Simulation summary

Compound	Symmetry	Case	lab value	Functional	Remark	Result
L12 FePd3	Pm-3m	at 5 GPa	FePd3 (L1_2 (AuCu3 type), Pm-3m) at ambient pressure: a = 3.84 Å	r²SCAN	-	lattice constant a 3.828 Å; density 11.11 g/cm³; mean distance to the nearest neighbour 2.707 Å; shortest distance from Pd to its first shell of neighbours 2.707 Å; longest distance from Pd to its first shell of neighbours 2.707 Å; change in volume -2.473 %
GdScSi	I4/mmm	-	a = 4.234, c = 15.443 Å (powder X-ray diffraction)	PBEsol	-	lattice constant a 4.167 Å; lattice constant c 15.45 Å; density 5.701 g/cm³; mean distance to the nearest neighbour 2.910 Å
monoclinic CaGa4O7	C2/c	-	-	r²SCAN	-	lattice constant a 13.15 Å; lattice constant b 9.148 Å; lattice constant c 5.636 Å; density 4.366 g/cm³; mean distance to the nearest neighbour 1.873 Å; β of the conventional cell 104.8 °
Rh3Zn	Imm2	+0.75% biaxial strain in the (100) plane	-	r²SCAN	-	lattice constant a 2.706 Å; lattice constant b 8.686 Å; lattice constant c 4.698 Å; density 11.25 g/cm³; mean distance to the nearest neighbour 2.642 Å; shortest distance from Zn to its first shell of neighbours 2.640 Å
rhombohedral In3Se4	R-3m	-	a = 3.964, c = 39.59 Å (layered rhombohedral)	r2SCAN+D3(BJ)	-	lattice constant a 3.995 Å; lattice constant c 38.28 Å; density 6.217 g/cm³; mean distance to the nearest neighbour 2.724 Å; shortest distance from In to its first shell of neighbours 2.648 Å; longest distance from In to its first shell of neighbours 2.826 Å
Ca4Mn3Zn	Pmm2	at 4.5 GPa	-	r²SCAN	-	lattice constant a 3.757 Å; lattice constant b 4.525 Å; lattice constant c 11.40 Å; density 3.346 g/cm³; mean distance to the nearest neighbour 2.869 Å; shortest distance from Zn to its first shell of neighbours 2.639 Å
monoclinic LaLu5N6	C2/m	-	-	PBEsol	-	lattice constant a 5.889 Å; lattice constant b 10.20 Å; lattice constant c 5.877 Å; density 10.96 g/cm³; mean distance to the nearest neighbour 2.332 Å; β of the conventional cell 109.5 °
RhMnNi2Se8	C2/m	-	-	r2SCAN+rVV10	not the ground state	lattice constant a 12.47 Å; lattice constant b 7.169 Å; lattice constant c 5.142 Å; density 6.554 g/cm³; mean distance to the nearest neighbour 2.406 Å; β of the conventional cell 90.21 °
monoclinic Pt4MgGa5	Cm	+2% uniaxial strain along [001]	-	r²SCAN	-	lattice constant a 13.00 Å; lattice constant b 4.200 Å; lattice constant c 7.463 Å; density 11.52 g/cm³; mean distance to the nearest neighbour 2.550 Å; shortest distance from Pt to its first shell of neighbours 2.494 Å
orthorhombic YNiAl3	Pnma	-	a = 8.153 Å (polycrystal, X-ray powder diffraction, on the paper's own axes)	r²SCAN	-	lattice constant a 8.114 Å; lattice constant b 4.026 Å; lattice constant c 10.60 Å; density 4.383 g/cm³; mean distance to the nearest neighbour 2.523 Å; shortest distance from Y to its first shell of neighbours 3.018 Å
tetragonal Cu2MnSiSe4	I-42m	-	-	PBEsol	-	lattice constant a 5.579 Å; lattice constant c 10.79 Å; density 5.202 g/cm³; mean distance to the nearest neighbour 2.351 Å
Cd3Hg2Se2Te3	Cm	+1.6% biaxial strain in the (001) plane	-	r²SCAN	-	lattice constant a 7.977 Å; lattice constant b 4.605 Å; lattice constant c 18.40 Å; density 6.350 g/cm³; mean distance to the nearest neighbour 2.756 Å; shortest distance from Cd to its first shell of neighbours 2.659 Å
Sr3ZrTiRuO9	Amm2	-	-	r²SCAN	-	lattice constant a 4.008 Å; lattice constant b 5.642 Å; lattice constant c 16.93 Å; density 5.614 g/cm³; mean distance to the nearest neighbour 2.117 Å
trigonal Gd2Pd6In	P-3m1	-	-	PBEsol	-	lattice constant a 5.662 Å; lattice constant c 6.003 Å; density 10.64 g/cm³; mean distance to the nearest neighbour 2.671 Å; shortest distance from Gd to its first shell of neighbours 2.942 Å; longest distance from Gd to its first shell of neighbours 3.464 Å
monoclinic La2Pd2Au3	C2/m	-	-	r²SCAN	-	lattice constant a 10.07 Å; lattice constant b 4.399 Å; lattice constant c 7.279 Å; density 11.83 g/cm³; mean distance to the nearest neighbour 2.866 Å; β of the conventional cell 109.7 °
tetragonal ZrAg5	P4/mmm	-	-	r²SCAN	-	lattice constant a 2.972 Å; lattice constant c 12.29 Å; density 9.646 g/cm³; mean distance to the nearest neighbour 2.898 Å